Formula	Space group	System	measured	Functional	Remark	Computed bandgap energy [eV]
BiSeBr	P3m1	-	BiSeBr (Pnma): optical gap 1.5 eV (light polarised E parallel to c)	vdW-DF3-opt2	-	1.19
1T-niobium disulfide	No. 164	ε_[1-100] = +2.4%, uniaxial	unstrained NbS2 (2H, P63/mmc): band gap 0 eV (a metal, no gap)	HSE06+D3(BJ)	-	0.00
perovskite rubidium calcium hydride	-	(001)-plane biaxial strain: +1.6%	-	evGW@r2SCAN	-	7.30
B20 AlPt	-	ε_[110] = +0.5%, uniaxial	unstrained AlPt (P213): band gap 0 eV (a metal, no gap)	HSEsol	-	0.00
ScAgSe2	P3m1	-	-	GW (G0W0@r2SCAN)	-	2.40
In2Al5GaTe4S4	Cm	+1.2% biaxial strain in the (100) plane	-	HSE06+D3	-	0.83
BiNi$_{3}$Pd$_{6}$Sn$_{2}$	No. 156	-	-	DFT-PBEsol	-	0.00
Pt$_{2}$S$_{8}$VZr	No. 156	1.5 GPa	-	rev-vdW-DF2	-	0.00
Sn2BiSbSe5	Cmc21	-	-	DFT-HSE06	doubtful: the gap is so narrow that the bands may be crossed or inverted	0.13
BeCd$_{2}$SeTe$_{2}$	No. 44	in the BeZn$_{2}$SeTe$_{2}$ lattice	-	mTASK	-	2.58
CdHgMg$_{3}$SeTe$_{4}$	No. 8	-	-	DFT-HSE06	-	1.93
IrSi$_{3}$Y	No. 107	-	-	DFT-HSE06	-	0.00
PdTa$_{6}$V$_{2}$	No. 71	ε_[010] = +1.5%, uniaxial	-	DFT-HSE06	-	0.00
C$_{24}$H$_{12}$Br$_{6}$	No. 2	-	-	HSE06+D3(BJ)	-	1.86
CuMgSb$_{4}$Sn$_{2}$	No. 82	-	-	DFT-HSE06	-	0.00
CSe	No. 62	1 GPa	-	HSE06+D3	doubtful: two programs disagree under rev-vdW-DF2	3.57
KSbF6	Fm-3m	+1.5% uniaxial strain along [001], other dimensions held	-	HSE06@PBE	-	7.81
Cr$_{2}$Cu$_{5}$Ni	No. 139	-	-	r2SCAN+rVV10	-	0.00
Au$_{2}$BiK$_{4}$P	No. 38	-	-	DFT-HSE06	-	1.53
KAlSe2	I-42d	at 2 GPa	-	GW (G0W0@r2SCAN)	-	4.54
Al$_{4}$AuNi$_{2}$	No. 166	in the Ni$_{2}$CuAl$_{4}$ lattice	-	DFT-HSE06	-	0.00
TiTe2	Pa-3	-	TiTe2 (P-3m1): band gap 0 eV (metallic, no gap)	HSE06+D3(BJ)	doubtful	0.28
CoGdPbSi$_{2}$	No. 39	-	-	PBEsol+DMFT	4f levels left out	0.00
YNi4Cd	F-43m	+1% biaxial strain in the (001) plane	-	LAK	-	0.00